Simulation summary

| Compound | Space group | Case | Functional | Remark | Result | measured |
|---|---|---|---|---|---|---|
| Zn4Cu3 | I4/mmm | - | AM05 | - | mean density of states in a window of roughly ±0.2 eV centred on E_F 0.222 states/eV per atom | - |
| Mo3Co3Cu | R3m | at 8 GPa | PBEsol | - | volume per atom 12.4 Å³ per atom | - |
| Zr3TaC2 | Pm | - | HSEsol+SOC | doubtful: it includes the strain energy of another functional's geometry | total-energy difference E − E(ordered P-3m1) 1.635 meV/atom | - |
| LiCu2SbS4 | I-42m | - | HSE06 | doubtful: it includes the strain energy of another functional's geometry | enthalpy of formation -0.52 eV atom⁻¹ | - |
| HgI | I4/mmm | - | GW (G0W0@r2SCAN) | - | calculated minimum vertical band gap 3.203 eV | - |
| Rh5AgP | P4/mmm | - | PBEsol | - | 589 nm reflectivity 68.69 %; n(589 nm) 1.893; k at 589 nm 3.977; n(193 nm) 1.400; k at 193 nm 1.636 | - |
| Li2Ge2S3 | C2/m | - | r2SCAN | - | enthalpy of formation -0.73 eV atom⁻¹ | - |
| Pb3MoO6 | C2/m | using the Ca3MoO6 cell parameters | r2SCAN | - | calculated minimum vertical band gap 0.321 eV | - |
| L10 CoPt | P4/mmm | -0.5% uniaxial strain along [001] | PBEsol+SOC | - | mean density of states in a window of roughly ±0.2 eV centred on E_F 1.143 states/eV per atom; largest local spin magnetic moment μ_spin 1.765 μ_B; maximum magnitude of the site-projected orbital moment 0.089 μ_B | CoPt (P4/mmm): ordered moment 1.7 μB (for Co, on a powder) |
| Na2SnBrI3 | I4mm | - | HSE06 | - | average electron effective mass 0.17 m₀ | - |
| 4H-ZnSe | - | P63mc starting geometry (form 2) | TASK | - | calculated minimum vertical band gap 2.912 eV | ZnSe (F-43m): band gap 2.8 eV (0 K) |
| C6H16I2N2Pd | C2/c | under an applied pressure of 3 GPa | r2SCAN+rVV10 | - | volume per atom 9.3 Å³ per atom | C6H16I2N2Pd (C2/c) at ambient pressure: volume 10.84 Å³/atom (100 K, diffraction) |
| Ga8TeSe4S3 | P3m1 | under an applied pressure of 1 GPa | HSE06+D3 | - | volume per atom 23.6 Å³ per atom | - |
| Ta6GeSb | Pm-3 | - | MACE-MPA-0 (machine-learned potential) | - | enthalpy of formation -0.14 eV atom⁻¹ | - |
| SiZr3SnO10 | R3m | - | PBEsol | - | volume per atom 10.3 Å³ per atom | - |
| MoOs3 | Pmmn | -0.75% biaxial strain in the (100) plane | HSE06 | - | calculated bandgap 0.00 eV | - |
| HfInTe2 | R-3m | - | mBEEF | - | calculated bandgap 0.00 eV | - |
| YBiCu2Te4 | P2/m | - | r2SCAN | - | energy at which optical absorption first reaches 10 per micrometre 1.856 eV; 589 nm reflectivity 46.31 %; n(589 nm) 5.089; k at 589 nm 0.917; n(193 nm) 1.362; k at 193 nm 1.847 | - |
| Te3As4 | R-3m | uniaxial strain ε = -1.5% along [0001] | rev-vdW-DF2 | - | volume per atom 25.9 Å³ per atom | - |
| C22H14 | P-1 | under an applied pressure of 0.5 GPa | SCAN+rVV10 | - | volume per atom 8.6 Å³ per atom | C22H14 (P-1) at ambient pressure: volume 9.52 Å³/atom (293 K, diffraction) |
| LaY2Co4In2 | C2/m | - | PBEsol | - | enthalpy of formation -0.23 eV atom⁻¹ | - |
| Sn2Ge3Se5 | Immm | -3% biaxial strain in the (001) plane | r2SCAN | - | lattice parameter a 3.950 Å; length of lattice vector b 5.623 Å; lattice constant c 20.93 Å; density 6.073 g/cm³; mean distance to the closest neighbouring atom 2.805 Å; shortest Ge–neighbor distance in the first coordination shell 2.796 Å | - |
| HfV2C2 | R-3m | uniaxial strain ε = +1.5% along [11-20] | PBEsol | - | volume per atom 11.5 Å³ per atom | - |
| Ta2AlC MAX phase | - | - | r2SCAN | - | mean density of states in a window of roughly ±0.2 eV centred on E_F 0.316 states/eV per atom; G_Hill 129.7 GPa; modulus of elasticity (Hill average) 322.2 GPa; c11 358.6 GPa; c12 135.4 GPa; c13 133.8 GPa | shear modulus 121 GPa (polycrystal, experiment), Young's modulus 292 GPa (polycrystal, experiment) |